Simulation summary

According to vdW-DF3-opt2, rock-salt SnTe has a magnetic moment of 0.00 μB/atom. At the DFT-r2SCAN level, PdAu (space group I41/amd) shows a resistivity at 300 K of a square wire 8 nm wide in r2SCAN of 29.1 μΩ cm. At the vdW-DF-cx level, Ge₅I₂Te₄ (space group Cm, no. 8) shows a magnetic moment of 0.00 μB/atom. According to r²SCAN+rVV10, matlockite-type BiBrO has a volume of 20.9 Å³/atom. In experiments on it, the volume is 20.64 Å³/atom (diffraction). At the DFT-r2SCAN level, antiperovskite Mn₃NRh (space group Pm3̄m, no. 221) shows a largest atomic moment of 3.17 μB, a magnetisation of 0.00 T, a size of the spin polarisation at Fermi level of 0.0 % and a lead of parallel spins over the best other order of -193 meV per magnetic atom. According to PBEsol, Reuss's bound at 300 K, NaBaIrH₆ (sodium barium iridium hydride) (space group F4̄3m, no. 216) has a Reuss bulk modulus at 300 K by PBEsol of 32 GPa. At the r²SCAN, averaged at 300 K level, HgAl₂S₄ (mercury aluminum sulfide) (space group I4̄, no. 82) shows a mean hole mass of 2.34 mₑ. According to rev-vdW-DF2, 2H-I₂Pb has a volume of 42.4 Å³/atom. In experiments on it, the volume is 41.79 Å³/atom (diffraction). At the DFT-r2SCAN level, AgInSiSe4 (space group I-4) shows a formation energy of -0.53 eV/atom. According to HSE06 with spin-orbit coupling, KNbS₂ (potassium niobium sulfide) (space group P6₃/mmc, no. 194) has a theoretical band gap of 1.36 eV. At the DFT-r2SCAN level, intermetallic Nb₆RuPd (space group Pm3̄, no. 200) (wavelength: 633, thickness: 10) shows a mean absorption of a small sphere in water from 700 to 1350 nm of 2.5 μm² per μm³ and a mean ε2 of the transitions between bands from 800 to 2500 nm of 72.9. At the DFT-r2SCAN level, Zn4TeI6 (space group F-43m) shows a magnetic moment of 0.00 μB/atom. At the DFT-r2SCAN level, ZrNi₂Si₂ (zirconium nickel silicide) (space group I4/mmm, no. 139) shows a spin polarisation of the current, negative for the minority spin of 0.0 %, a lowest plasma frequency of any direction of 4.69 eV, a highest plasma frequency of any direction of 6.51 eV, a resistivity times mean free path of 9.7 10⁻¹⁶ Ω m², a resistivity times mean free path, along the best axis of 7.2 10⁻¹⁶ Ω m² and a resistivity times mean free path, along the worst axis of 11.7 10⁻¹⁶ Ω m². At the PBEsol with the coupling to phonons level, ScZrN2 (space group P4/mmm) shows a Sommerfeld coefficient γ of 2.83 mJ/(mol K²). At the r²SCAN+rVV10 level, RaPb₂Bi₂Sb₂ (radium lead bismuth antimonide) (space group R3̄m, no. 166) shows a theoretical band gap of 0.00 eV. According to r²SCAN+U, Li₂CuCoO₄ (lithium copper cobalt oxide) (space group R3̄m, no. 166) has a theoretical least direct gap of 1.25 eV.